Computed values

| Formula | Space group | Case | Functional | Remark | Result | experiment |
|---|---|---|---|---|---|---|
| alpha-gallia(0001) | - | 9.1 Å thick | GLLB-SC | - | theoretical bandgap energy 5.0 eV | bulk Ga2O3 (α, corundum, R-3c): band gap = 5.1 eV |
| MnP-type palladium monosilicide(010) | Pnma | 6.8 Å thick | PW91 | doubtful: it includes the strain energy of another functional's geometry | specific surface energy 1.3 J m-2 | - |
| galena (lead sulphide) | - | (001) surface plane, 5.9 Å thick | revPBE | doubtful: it includes the strain energy of another functional's geometry | specific surface energy 0.0 J m-2 | - |
| BaFe2PAs | I4mm | - | PBEsol | - | DOS near E_F (about ±0.2 eV) 0.563 states/eV per atom | - |
| lautite (CuAsS) | - | (010) surface plane, 7.5 Å thick | optB86b-vdW | - | workfunction 5.2 eV | - |
| Nb2CN | R-3m | - | PBEsol | - | DOS near E_F (about ±0.4 eV) 0.332 states/eV per atom | - |
| Ba2N (dibarium nitride) | R-3m | (10-11) surface plane, 13.4 Å thick | PBEsol | - | specific surface energy 0.3 J m-2 | - |
| Nb3Te4 | P63/m | neutral Te vacancy (6-fold site), 28-atom cell, Nb-rich | SCAN | doubtful: it includes the strain energy of another functional's geometry | defect formation enthalpy ΔH_f 1.9 eV | - |
| CsNaH2O2 | Pm | - | PBEsol | - | a-axis length 4.601 Å; lattice constant b 4.115 Å; c lattice constant 5.995 Å; theoretical density 2.925 g/cc; mean nearest-neighbor separation 1.503 Å; mean interatomic distance between sodium and its 3 nearest neighbouring atoms 2.233 Å | - |
| AlGaP2 | P-4m2 | - | PBE | - | mixing energy relative to AlP and GaP in the F-43m structure 3.032 meV/atom | - |
| Al2PAs(110) | Pmn21 | 13.6 Å thick | PW91 | - | VBM depth below vacuum 5.5 eV | - |
| In4AlGaN6 | Cm | neutral indium vacancy (site 1 of 4), 36-site supercell, all Δμ = 0 relative to the elemental phases | PET-OMat-S (machine-learned potential) | - | defect formation enthalpy ΔH_f 5.7 eV | - |
| 4H-PbI2 | P63mc | - | HSE06@PBE | - | theoretical bandgap energy 2.8 eV | PbI2 (P63mc): band gap = 2.44 eV (nanostructure, 27 nm, band-edge photoluminescence peak wavelength) |
| K2NaAlF6 (dipotassium sodium hexafluoroaluminate) | Fm-3m | - | r2SCAN | - | a-axis length 8.068 Å | a = 8.118 Å (295 K, powder X-ray diffraction) |
| NaYF4 | R-3m | - | LDA | - | theoretical bandgap energy 6.8 eV | - |
| Sn2SSe | Pmn21 | chlorine-on-sulfur substitution, 1 in every 8 substituted | LDA | doubtful: it includes the strain energy of another functional's geometry | ΔE_sub -0.2 eV | - |